When V<sub>3</sub>Pd<sub>10</sub>Tl<sub>9</sub> (No. 12) is calculated with DFT-PBE, the atomic volume is 19.2 Å^3/atom.
When Sn<sub>3</sub>PbTe<sub>4</sub> (No. 221) is calculated with PET-OMat-S (machine-learned potential), the atomic volume is 33.6 Å^3/atom.
We ran PET-OMat-S (machine-learned potential) on RhCo (No. 221) (remark: not the ground state) and found that its atomic volume is 13.0 Å^3/atom.
When Pb<sub>3</sub>HfSn<sub>2</sub>O<sub>9</sub> (No. 65) is calculated with HSE06@PBE, the theoretical E<sub>gap</sub> is 3.82 eV.
We ran PBE+D3(BJ) on zinc-blende aluminum phosphide (No. 216) (-2.4% biaxial strain in the (110) plane) and found that its theoretical E<sub>gap</sub> is 1.18 eV. In the lab, unstrained AlP (cubic, F-43m) shows a band gap of 2.42 eV.
When YScSi2O7 (C2) (+1.6% biaxial strain in the (100) plane) is calculated with DFT-r2SCAN, the effective mass of electrons is 1.93 m_e.
When PdIrGe (No. 194) is calculated with MACE-MPA-0 (machine-learned potential) (remark: without LO-TO splitting), the maximum zone-center phonon frequency (no LO-TO splitting) is 239 cm^-1.
We ran PBE+U on TlMnTiO<sub>4</sub> (No. 62) and found that its highest spin magnetic moment among all atomic sites is 3.870 μ_B.
When GaAl<sub>4</sub>As<sub>5</sub> (No. 160) (+1% biaxial strain in the (11-20) plane) is calculated with DFT-PBEsol, the E(ε) − E(0) is 2.028 meV/atom and the direction-averaged in-plane stress σ<sub>ip</sub> (positive for tension) is 1.454 GPa.
When 1T-NbSe2 (P-3m1) (-2% biaxial strain in the (0001) plane) is calculated with PBE+D3(BJ), the density of states within about 0.2 eV of the Fermi energy is 0.520 states/eV per atom, the mean carrier speed at the Fermi energy is 5.491 10⁵ m/s, the E(ε) − E(0) is 9.229 meV/atom and the direction-averaged in-plane stress σ<sub>ip</sub> (positive for tension) is -3.780 GPa.
We ran HSE06@PBE on α-cadmium indium selenide (+0.5% biaxial strain in the (001) plane) and found that its theoretical E<sub>gap</sub> is 1.67 eV. In experiments on unstrained CdIn2Se4 (α, P-42m), the band gap is 1.55 eV (indirect, photoconductivity).
When demicheleite-(Br) (BiSBr) (Pnma) (+2.25% uniaxial strain along [010]) is calculated with PBE0@PBE, the theoretical minimum direct band gap is 3.345 eV. Experiment gives BiSBr (Pnma) a smallest direct gap of 2.03 eV (film, photothermal deflection spectroscopy).
When AlAsO<sub>4</sub> (aluminum arsenate) (No. 82) (+1.6% biaxial strain in the (001) plane, other dimensions held) is calculated with HSE06@PBE, the theoretical minimum direct band gap is 6.304 eV.
We ran RPBE+D3 on 4H-silicon carbide (No. 186) (+2% uniaxial strain along [11-20]) (remark: without LO-TO splitting) and found that its maximum zone-center phonon frequency (no LO-TO splitting) is 898 cm^-1. Experimentally, unstrained SiC (3-layer polytype, F-43m) has a highest zone-centre phonon of 795 cm⁻¹ (Raman).
When Ru<sub>2</sub>AlNi (No. 10) (at 5 GPa) is calculated with DFT-PBEsol, the theoretical E<sub>gap</sub> is 0.00 eV.
We ran DFT-PBE on delafossite YCuO<sub>2</sub> (No. 166) (+1% uniaxial strain along [0001]) (remark: without LO-TO splitting) and found that its maximum zone-center phonon frequency (no LO-TO splitting) is 640 cm^-1.
We ran HSE06@PBE on Li<sub>2</sub>TaNbO<sub>6</sub> (No. 146) and found that its theoretical E<sub>gap</sub> is 5.51 eV.
When YGaN<sub>2</sub> (No. 123) is calculated with PET-MAD-S 1.6 (machine-learned potential), the enthalpy of formation is -0.86 eV atom⁻¹.
We ran SevenNet-0 (machine-learned potential) on Na<sub>2</sub>TaNbO<sub>6</sub> (No. 38) (remark: without LO-TO splitting) and found that its maximum zone-center phonon frequency (no LO-TO splitting) is 867 cm^-1.
We ran GFN1-xTB (tight binding) on InGa2As3 (P63mc) and found that its c<sub>44</sub> is 18.64 GPa, its isotropic Poisson ratio (VRH) is 0.318, its theoretical Vickers hardness (H<sub>v</sub>, empirical model) is 3.728 GPa, its polycrystalline P-wave velocity is 4.135 km s⁻¹, its speed of sound (shear waves, polycrystal) is 2.136 km s⁻¹ and its Θ<sub>D</sub> (elastic) is 245.1 K.
When Nb<sub>2</sub>RuAg (No. 123) is calculated with DFT-PBEsol, the density of states within about 0.2 eV of the Fermi energy is 0.936 states/eV per atom and the mean carrier speed at the Fermi energy is 3.976 10⁵ m/s.
We ran DFT-PBEsol on Mg<sub>2</sub>GeSiN<sub>4</sub> (No. 4) (+0.5% biaxial strain in the (010) plane) and found that its effective mass of electrons is 0.30 m_e.
We ran DFT-PBE on Li<sub>4</sub>SrS<sub>2</sub>Br<sub>2</sub> (No. 123) and found that its enthalpy of formation is -1.55 eV atom⁻¹.
When TaWSe<sub>2</sub>Te<sub>2</sub> (No. 187) is calculated with rev-vdW-DF2, the atomic volume is 23.6 Å^3/atom.
We ran DFT-PBEsol on wurtzite ZnSe (P63mc) (+3% biaxial strain in the (0001) plane, other dimensions held) and found that its average nearest-neighbor distance ⟨d<sub>NN</sub>⟩ is 2.477 angstrom, its min. Zn–1NN distance is 2.477 angstrom and its d<sub>max</sub> from Zn to its first coordination shell is 2.496 angstrom.
When ScIn<sub>3</sub>N<sub>4</sub> (No. 221) (-1.5% biaxial strain in the (001) plane) is calculated with MACE-MPA-0+D3(BJ) (machine-learned potential), the E(ε) − E(0) is 6.122 meV/atom and the direction-averaged in-plane stress σ<sub>ip</sub> (positive for tension) is -5.466 GPa.
When Ge<sub>3</sub>Si<sub>3</sub>N<sub>8</sub> (No. 5) (-3% biaxial strain in the (001) plane) is calculated with DFT-PBEsol, the E(ε) − E(0) is 30.06 meV/atom and the direction-averaged in-plane stress σ<sub>ip</sub> (positive for tension) is -15.76 GPa.
We ran r2SCAN+rVV10 on TiPtSe<sub>4</sub> (No. 164) and found that its density of states within about 0.2 eV of the Fermi energy is 0.233 states/eV per atom.
When Sn<sub>4</sub>PbGe<sub>3</sub> (No. 6) is calculated with DFT-PBEsol, the volumetric mass density is 6.065 g cm⁻³, the average nearest-neighbor distance ⟨d<sub>NN</sub>⟩ is 2.620 angstrom, the lattice parameter a is 6.313 angstrom, the b-axis lattice constant is 4.395 angstrom, the unit-cell edge length c is 8.879 angstrom and the conventional unit cell angle β is 90.09 deg.
We ran DFT-PBEsol on Ni<sub>2</sub>GeSi (No. 26) (-1.5% biaxial strain in the (001) plane) and found that its atomic volume is 12.3 Å^3/atom.
We ran MACE-MPA-0 (machine-learned potential) on Al<sub>8</sub>P<sub>7</sub>As (No. 25) (+2% uniaxial strain along [010], other dimensions held) and found that its E(ε) − E(0) is 4.239 meV/atom and its uniaxial stress (tension positive) is 3.188 GPa.
We ran rev-vdW-DF2 on Ti2Cl3I3 (Amm2) and found that its atomic volume is 30.0 Å^3/atom.